Computed values

Task: estimate the r²SCAN result for LaScGa2 [Fm-3m].
Answer: electron-phonon mass enhancement parameter λ 0.338 and mean free path of electrons at 300 K 7.665 nm

Task: estimate the GGA-PBEsol result for MgCN2 [R-3m].
Answer: frequency of the lowest Γ-point optical mode (negative values denote imaginary frequencies) 255.1 1/cm, relative permittivity εr (electronic contribution, averaged over directions) 3.420, n∞ (orientational average) 1.849 and Δn (ne − no) 0.553

Q: What does r²SCAN give for LiLa2NbO6 [R3] (remark: doubtful)?
A: The ΔHf is -3.30 eV per atom.

Task: estimate the LDA result for SrPbSO6 [P312].
Answer: ΔHf -1.69 eV per atom

Task: estimate the GGA-PBEsol result for NiCuGe [Amm2].
Answer: calculated Eg 0.00 eV

Task: estimate the r²SCAN result for MoP2 [C2/m].
Answer: frequency of the lowest Γ-point optical mode (negative values denote imaginary frequencies) 187.8 1/cm

Task: estimate the rVV10 result for 2H-WSe2 [P63/mmc] (+4.5% biaxial strain in the (0001) plane).
Answer: calculated direct band gap 0.992 eV
As measured, unstrained WSe2 (P63/mmc) has a smallest direct gap of 1.69 eV (0 K, reflectance of the A exciton).

Task: estimate the AM05 result for RbNaMgO2 [C2/c].
Answer: effective mass of electrons 0.34 m_e

Task: estimate the r²SCAN result for PtAu3 [P-6m2].
Answer: e-ph resistivity at 300 K (I ∥ ab) 4.128 μΩ·cm, phonon resistivity ρph parallel to c at T = 300 K 5.727 μΩ·cm, electron-phonon mass enhancement parameter λ 0.266 and mean free path of electrons at 300 K 23.93 nm

Q: What does GGA-PBEsol give for Ga9NAs8 [P31m] ((10-10) biaxial strain, ε∥ = +2.4%, ε⊥ = 0) (remark: doubtful: differences from other cells or methods may come from unequal k-meshes, smearings or other settings)?
A: The frequency of the lowest Γ-point optical mode (negative values denote imaginary frequencies) is 55.63 1/cm.

Task: estimate the HSE result for Ca4S3Se [P4/mmm].
Answer: calculated Eg 3.24 eV

Task: estimate the vdW-DF result for Ba2Zn2SiPb [P-6m2].
Answer: D(E) averaged from about 0.2 eV below to about 0.2 eV above EF 0.241 states/eV per atom, G_VRH 21.80 GPa, Hill-averaged Young's modulus 53.41 GPa, elastic modulus C11 66.00 GPa, elastic modulus C12 17.53 GPa and elastic modulus C13 19.82 GPa

Task: estimate the GGA-PBEsol result for chalcostibite CuSbS2 (-2.4% equibiaxial strain in (100)) (remark: without LO-TO splitting).
Answer: highest-frequency Γ mode without LO–TO splitting 363 1/cm
As measured, CuSbS2 (orthorhombic chalcostibite, Pnma) has a highest zone-centre phonon of 332 cm⁻¹ (film, Raman spectroscopy).

Q: What does HSE give for WRuIrRh [Pmmm] (in the WRuIrCo lattice)?
A: The D(E) averaged from about 0.2 eV below to about 0.2 eV above EF is 0.283 states/eV per atom and the avg. Fermi velocity vF is 7.927 10⁵ m/s.

Q: What does HISS give for MoN [P6_3/mmc]?
A: The frequency of the lowest Γ-point optical mode (negative values denote imaginary frequencies) is 130.8 1/cm.

Q: What does r²SCAN give for MnRuNiAl [F-43m] (+1.5% uniaxial strain along [001])?
A: The mean atomic volume is 12.7 Å³ per atom.